DFT results

[MACE-MPA-0 (machine-learned potential)] IrMoO5 in Amm2: volume = 13.6 Å³/atom
[DFT (LDA)] ordered Cd0.5Zn0.5O in R3m, No. 160: volume = 13.4 Å³/atom
[PET-MAD-S 1.6+D3(BJ) (machine-learned potential)] As1 Ge1 P1 Pb1 in R3m, No. 160, at 8 GPa: volume = 24.1 Å³/atom
[revPBE] Li in Im-3m: volume = 20.8 Å³/atom; vs experiment: volume 21.61 Å³/atom (293 K, diffraction)
[MACE-MPA-0 (machine-learned potential)] BiScO3 in P4mm, at 4 GPa: volume = 14.4 Å³/atom; vs experiment: BiScO3 (C2) at ambient pressure: volume 13.73 Å³/atom (diffraction)
[EAM (force field)] awaruite (FeNi3), +0.5% uniaxial strain along [111]: volume = 10.4 Å³/atom; vs experiment: unstrained FeNi3 (Pm-3m): volume 11.14 Å³/atom (diffraction)
[SevenNet-0 (machine-learned potential)] Ag1 Ba1 In2 Pd1 in I4mm, No. 107: volume = 27.0 Å³/atom
[DFT-PBE] C1 Co3 Li1 in Pm-3m, No. 221: volume = 10.3 Å³/atom
[PET-OMat-S+D3(BJ) (machine-learned potential)] Al1 B4 Ga3 N4 P4 in P-6m2, No. 187, +2% biaxial strain in the (0001) plane: volume = 15.1 Å³/atom
[SevenNet-0 (machine-learned potential)] Mn1 Te1 in Fm-3m, No. 225, +1% biaxial strain in the (111) plane (remark: not the ground state): volume = 24.2 Å³/atom; vs experiment: unstrained Mn1 Te1 (P63/mmc): volume 25.25 Å³/atom (diffraction)
[PET-OMat-S (machine-learned potential)] Ni2 Si2 Y1 in I4/mmm, No. 139: volume = 14.9 Å³/atom; vs experiment: volume 14.97 Å³/atom (diffraction)
[GFN1-xTB (tight binding)] 14H-SiC in P3m1, +3% biaxial strain in the (10-10) plane: volume = 11.8 Å³/atom; vs experiment: unstrained SiC (P3m1): volume 10.35 Å³/atom (diffraction)